We ran SevenNet-0 (machine-learned potential) on TiGeSi (C2/c) and found that its volume is 15 Å³ per atom.

We ran DFT-PBEsol on Ti3S4 (No. 176) and found that its volume is 18 Å³ per atom.

We ran rev-vdW-DF2 on GeBi2Te4 (No. 166) and found that its volume is 32 Å³ per atom. As measured, it has a volume of 29.61 Å³/atom (diffraction).

When Y2S3 (No. 60) is calculated with DFT-PBEsol, the volume is 24 Å³ per atom. Measurements on Y2S3 (P21/m) find a volume of 23.57 Å³/atom (293 K, diffraction).

When CrB-type NiB is calculated with DFT-PBEsol, the volume is 8 Å³ per atom. Experimentally, it has a volume of 8.02 Å³/atom (diffraction).

We ran SevenNet-l3i5 (machine-learned potential) on ZrPbO4 (No. 141) and found that its volume is 14 Å³ per atom.

When Si2GeO6 (No. 5) is calculated with SevenNet-0 (machine-learned potential), the volume is 14 Å³ per atom.

When Pd4Se3O (No. 121) is calculated with DFT (LDA), the volume is 18 Å³ per atom.

When ordered Cd0.5Zn0.5S (No. 160) is calculated with DFT-PBEsol, the volume is 22 Å³ per atom.

When Fe2CoNi (No. 123) is calculated with EAM (force field), the volume is 11 Å³ per atom.

We ran DFT-PBEsol on B3NP2 (No. 44) and found that its volume is 10 Å³ per atom.

When Na2CdSi (No. 216) is calculated with DFT-r2SCAN, the volume is 20 Å³ per atom.

When Zr3WRu2Si3 (No. 38) is calculated with PET-OMAD-S (machine-learned potential), the volume is 16 Å³ per atom.

When rocksalt LiBr is calculated with DFT-PBE, the volume is 21 Å³ per atom. When it is measured, the volume is 20.81 Å³/atom (diffraction).

When ordered In0.25Ga0.75P0.5As0.5 (No. 8) is calculated with SevenNet-l3i5 (machine-learned potential), the volume is 24 Å³ per atom.

We ran DFT-PBE on FeCo4 (No. 139) and found that its volume is 11 Å³ per atom.

When Sc2TaNbN4 (P-6m2) is calculated with DFT-PBE, the volume is 11 Å³ per atom.

We ran PET-OMAD-S (machine-learned potential) on coloradoite (HgTe) and found that its volume is 35 Å³ per atom. Experiment gives it a volume of 33.70 Å³/atom (diffraction).

When S (No. 221) is calculated with r2SCAN+D4, the volume is 17 Å³ per atom. In experiments on S (Fddd), the volume is 25.32 Å³/atom (diffraction).

We ran Vashishta (force field) on alpha-quartz SiO2 (No. 152) and found that its volume is 13 Å³ per atom. As measured, it has a volume of 12.58 Å³/atom (diffraction).

When MgZn2O3 (No. 8) is calculated with DFT-PBEsol, the volume is 12 Å³ per atom.

We ran Stillinger-Weber (force field) on ordered CdS0.2Se0.4Te0.4 (No. 160) and found that its volume is 29 Å³ per atom.

We ran DFT-PBE on ordered In0.5Ga0.5As0.5Sb0.5 (No. 160) and found that its volume is 30 Å³ per atom.

When ordered Hf0.5Zr0.5N (No. 123) is calculated with MS2, the volume is 12 Å³ per atom.